| compound | space group | case | theory | remark | top zone-centre optical mode [cm⁻¹] | lab value |
|---|---|---|---|---|---|---|
| CrHfN2 | P4/mmm | - | SevenNet-l3i5 (machine-learned potential) | without LO-TO splitting | 474 | - |
| NbS2 | - | sheet, +1% biaxial strain in its plane | DFT (PBEsol) | without LO-TO splitting | 380 | - |
| HfSSe | P3m1 | -0.5% biaxial strain in the (0001) plane | PBE+D3(BJ) | without LO-TO splitting | 307 | - |
| OsSi | P2_13 | on the lattice of FeSi | PET-OMat-S (machine-learned potential) | without LO-TO splitting | 564 | - |
| SrCaPCl | Pmmm | on the lattice of SrCaPBr | WC | without LO-TO splitting | 218 | - |
| GaAlP2 | P-4m2 | - | DFT (PBEsol) | without LO-TO splitting | 434 | - |
| ScAlO3 | R3c | - | DFT (PBE) | without LO-TO splitting | 678 | - |
| cubic BaCl2 | Fm-3m | +0.5% uniaxial strain along [001] | DFT (PBEsol) | without LO-TO splitting | 164 | - |
| ordered Zr0.5Ti0.5Se2 | P2/c | - | PET-OMat-S (machine-learned potential) | without LO-TO splitting | 273 | - |
| SnGeSi2O8 | Cmm2 | - | SevenNet-l3i5+D3(BJ) (machine-learned potential) | without LO-TO splitting | 860 | - |
| ZnTiCS | R3m | - | SevenNet-l3i5 (machine-learned potential) | without LO-TO splitting | 757 | - |
| SiO2 | P6_222 | +1.5% biaxial strain in the (0001) plane, other dimensions held | PET-OMat-S (machine-learned potential) | without LO-TO splitting | 1131 | unstrained SiO2 (P42/mnm): highest zone-centre phonon 966.2 cm⁻¹ (Raman) |
| CdI2-type SnSe2 | - | +1% biaxial strain in the (0001) plane | DFT-LDA | without LO-TO splitting | 239 | - |
| TiN | - | +2.25% biaxial strain in the (001) plane, other dimensions held | DFT (PBE) | without LO-TO splitting | 499 | - |
| InLiO | P4/mmm | -1.6% biaxial strain in the (110) plane | DFT-LDA | without LO-TO splitting | 398 | - |
| Fe4Co3Pd | Cmmm | - | EAM (force field) | without LO-TO splitting | 295 | - |
| cubic K2SiF6 | Fm-3m | -1.5% uniaxial strain along [111] | r2SCAN meta-GGA | without LO-TO splitting | 734 | unstrained K2SiF6 (Fm-3m): highest zone-centre phonon 740 cm⁻¹ (powder, infrared absorption in Nujol mull) |
| ε-InSe | P-6m2 | +1.5% biaxial strain in the (0001) plane | PBE+D3(BJ) | without LO-TO splitting | 219 | unstrained InSe (P-6m2): highest zone-centre phonon 226 cm⁻¹ (Raman scattering) |
| ZnPb | Pm-3m | - | PET-OMAD-S (machine-learned potential) | without LO-TO splitting | 86 | - |
| SnGe2Te3 | P3m1 | - | DFT (PBEsol) | without LO-TO splitting | 166 | - |
| ordered Al0.5In1.5O3 | R3 | - | SevenNet-0+D3(BJ) (machine-learned potential) | without LO-TO splitting | 614 | - |
| AlInSiGeO7 | P1 | - | MACE-MPA-0 (machine-learned potential) | without LO-TO splitting | 1005 | - |
| zinc-blende CdS | F-43m | - | BLYP | without LO-TO splitting | 202 | CdS (F-43m): highest zone-centre phonon 246 cm⁻¹ (film, 4.1 nm, 100 K, in situ resonant Raman) |
| Co | Fd-3m | - | r2SCAN meta-GGA | without LO-TO splitting | 447 | - |